antifluorite lithia
functional: DFT-PBEsol
atomic volume: 8.0 Å³/atom
observed: volume 8.19 Å³/atom (diffraction)

Cs2PtCl6 (cesium chloroplatinate) [Fm-3m, cubic], neutral V_Pt, 36-atom host supercell
functional: HSE06@PBE
remark: doubtful
computed largest gap near E_F: 1.888 eV
observed: undoped Cs2PtCl6 (Fm-3m): optical gap 2.16 eV (powder)

InSe (indium monoselenide) [R3m, rhombohedral], two-dimensional crystal, layer number N = 1
functional: DFT (LDA)
ionization energy: 6.22 eV

LaRu2P2 [I4/mmm, tetragonal], (101)-oriented surface, 7.5 Å slab
functional: PET-MAD-S 1.6 (machine-learned potential)
γ_surf: 1.64 J m⁻²

Sn2S3Se [P2_1/m, monoclinic]
functional: r2SCAN+D3(BJ)
computed minimum direct energy gap: 1.274 eV

face-centered cubic lithium metal
functional: DFT (LDA)
density of states N(E) averaged over approximately E_F ± 0.4 eV: 0.506 states/eV per atom
G_H: 6.06 GPa
isotropic Young's modulus in the Voigt–Reuss–Hill (VRH) scheme: 16.04 GPa
elastic modulus C11: 17.88 GPa
elastic modulus C12: 13.73 GPa
elastic modulus C44: 11.95 GPa
observed: Li (Im-3m): shear modulus 4.22 GPa, Young's modulus 10.7 GPa (298 K, Hill average of elastic constants measured by nanoindentation)

Hf2ZrS6, two-dimensional crystal
functional: DFT-PBEsol
electron affinity: 5.27 eV

Ga3ScAl2N6 [P31m, trigonal]
functional: DFT-PBE
ε_∞ (isotropic average): 5.662
long-wavelength refractive index n_∞ averaged over polarisation directions: 2.380

FeCoPtNi [Pmm2, orthorhombic]
functional: PET-OMat-S (machine-learned potential)
G_H: 72.20 GPa
isotropic Young's modulus in the Voigt–Reuss–Hill (VRH) scheme: 190.6 GPa
Poisson's ratio (Hill): 0.320
v_L (polycrystal): 4.703 km s⁻¹
transverse sound velocity v_t of the polycrystalline aggregate: 2.419 km s⁻¹
Θ_D (elastic): 348.5 K

Sn3SiC4 [P-43m, cubic]
functional: DFT (r2SCAN)
reciprocal of the direction-averaged inverse hole effective mass: 0.502 m0
highest Γ-point phonon frequency of the simulation cell: 698.4 cm-1
formation energy referenced to the F-43m phases of SiC and SnC: 72.10 meV atom⁻¹

HfTiN [Cmmm, orthorhombic], (100)-oriented surface, 7.0 Å slab
functional: DFT-PBEsol
γ_surf: 2.29 J m⁻²

hexagonal WO3 [P6/mmm], (11-20) surface, 12.4 Å film
functional: DFT (r2SCAN)
γ_surf: 1.26 J m⁻²

ZnO (zinc(II) oxide)
functional: DFT-PBE
computed largest gap near E_F: 1.004 eV
computed E_LUMO − E_HOMO: 1.004 eV
observed: band gap 3.4 eV

PbSnSeTe [R3m], (11-20) surface, 8.8 Å film
functional: PET-OMat-S (machine-learned potential)
γ_surf: 0.19 J m⁻²

GeZrO4 [Cmmm, orthorhombic], (100)-oriented surface, 13.1 Å slab
functional: rigid-ion Morse (force field)
γ_surf: 2.29 J m⁻²

C54-titanium disilicide, (100)-oriented surface, 4.8 Å slab
functional: PET-OMAD-S (machine-learned potential)
γ_surf: 2.21 J m⁻²

SnSi7C6Ge2 [Pm, monoclinic]
functional: WC
remark: doubtful: it includes the strain energy of another functional's geometry
enthalpy of formation: 0.20 eV atom⁻¹

TaNbC [P31m, trigonal]
functional: PET-MAD-S 1.6 (machine-learned potential)
atomic volume: 13.9 Å³/atom

TiVCo2Si2 [Pmn2_1, orthorhombic], (100)-oriented surface, 5.4 Å slab
functional: DFT (r2SCAN)
E_vac − E_F: 4.75 eV

In2TeSe [R3m], sheet, 1 layer
functional: PBE+D3(BJ)
computed energy gap: 1.17 eV

Ta3PtS8, sheet
functional: PET-OMAD-S (machine-learned potential)
remark: doubtful: the cell and its end members may not have kept one structure
mixing enthalpy ΔH_mix with respect to TaS2 and PtS2 in the same 2D structure: 80.20 meV atom⁻¹

Cd2TeS [P-4m2, tetragonal]
functional: PET-OMat-S (machine-learned potential)
bulk modulus: 43 GPa

SnPbSi4C2Ge4 [Cm, monoclinic]
functional: DFT (r2SCAN)
density of states N(E) averaged over approximately E_F ± 0.4 eV: 0.146 states/eV per atom

HfTiSi4 [P2_1/m, monoclinic], neutral Hf_Ti, 24-atom supercell, elemental reference states
functional: DFT-PBEsol
defect formation enthalpy ΔH_f: 0.04 eV

PdAu [P2/m], (001) surface, 18.4 Å film
functional: DFT-PBEsol
remark: doubtful
density of states N(E) averaged over approximately E_F ± 0.2 eV: 0.746 states/eV per atom

ScGaO3 [R3c]
functional: DFT (LDA)
atomic volume: 10.4 Å³/atom

trigonal selenium, I_Se, site fraction 1/27
functional: MACE-MPA-0+D3(BJ) (machine-learned potential)
substitutional energy: 0.08 eV

MgZn2S3 [Cc, monoclinic], (010)-oriented surface, 5.7 Å slab
functional: DFT (LDA)
electron affinity: 3.46 eV

fluorite-type titanium dihydride, neutral V_Ti, 48-atom host supercell
functional: DFT-PBEsol
density of states N(E) averaged over approximately E_F ± 0.4 eV: 0.419 states/eV per atom

MoCo [P4/mmm, tetragonal], (101)-oriented surface, 17.0 Å slab
functional: rVV10
E_vac − E_F: 5.26 eV

SnHfO3 [R-3, rhombohedral], two-dimensional crystal, layer number N = 1
functional: r2SCAN+rVV10
energy of cleavage: 0.24 J m⁻²

SnGe2N4 [Imma, orthorhombic], Si_N (next to 3 Ge and 1 Sn), site fraction 1/16
functional: SevenNet-l3i5 (machine-learned potential)
substitutional energy: 1.68 eV